Computed values

Li3AgS2 (Ibam) was studied in HSE, where its calculated band-gap energy equals 3.19 eV.
Cu2MgSiSeS3 (Pmn21) was studied in HSE, where its calculated band-gap energy equals 2.77 eV.
Within HSE, ScRbF4 (Pmmn, #59) is found to have a calculated band-gap energy of 8.59 eV.
Within HSE, FeNd3O6 (Cmc2_1, #36) (remark: 4f levels left out) is found to have a calculated band-gap energy of 4.28 eV.
BiS2 (C2/m, #12) was studied in r²SCAN+rVV10, where its calculated band-gap energy equals 1.31 eV. In experiments on it, the band gap is 1.1 eV (monoclinic high-pressure phase, powder, UV-Vis-NIR spectroscopy).
Within r²SCAN, orthorhombic perovskite CeBaO3 (Pnma, #62) is found to have a calculated band-gap energy of 2.51 eV. In experiments on it, the optical gap is 3.1 eV (powder, onset of absorption edge, air-annealed, optical transmission).
La2Ba2Se5 (Cmce, #64) was studied in DD-RSH-CAM with spin-orbit coupling, where its calculated band-gap energy equals 2.26 eV.
Rb2TiTeO6 (Fm-3m) was studied in HSE, where its calculated band-gap energy equals 2.68 eV.
Within HSE, Mg2BiO4 (Fd-3m, #227) is found to have a calculated band-gap energy of 0.73 eV.
Within HSE, Sr3B2O6 (R-3c, #167) is found to have a calculated band-gap energy of 6.29 eV.
Within DD-RSH-CAM with spin-orbit coupling, TaAlO4 (C2/m, #12) is found to have a calculated band-gap energy of 7.47 eV.
Within DD-r²SCANH, BiTbSe3 (R3m, #160) (remark: 4f levels left out) is found to have a calculated band-gap energy of 1.90 eV.